With PET-MAD-S 1.6 (machine-learned potential), we obtain for orthorhombic Os2B3C [#31] (P = 8 GPa) an average volume per atom of 8.7 Å3/atom.
Calculations on stannite Cu2ZnGeSe4 [I-42m] (at 6 GPa) with PBEsol yield an average volume per atom of 20.0 Å3/atom. As measured, Cu2ZnGeSe4 (I-42m) at ambient pressure has a volume of 21.73 Å³/atom (diffraction).
Calculations on L10 FePt (under biaxial strain of +0.8% in the (001) plane) with MEAM (force field) yield an average volume per atom of 13.4 Å3/atom. When unstrained FePt (P4/mmm) is measured, the volume is 13.70 Å³/atom (diffraction).
Calculations on orthorhombic CoPt2Ni [#47] with PBEsol yield a net spin moment of 0.84 Bohr magnetons per atom.
With PBE, we obtain for orthorhombic SrBiCuSe3 [#63] (keeping the SrBiCuS3 lattice) a direction-averaged hole mass m_h (harmonic mean) of 0.326 m0.
With MACE-MPA-0 (machine-learned potential), we obtain for monoclinic HfTaNbN3 [#8] a softest optical mode frequency at q = 0 (negative if unstable) of 105.6 cm⁻¹.
With GFN1-xTB (tight binding), we obtain for CoNiSi2 [Pmn21] an average volume per atom of 12.8 Å3/atom.
With PBEsol, we obtain for orthorhombic PbCoOSe [#63] an average volume per atom of 18.2 Å3/atom.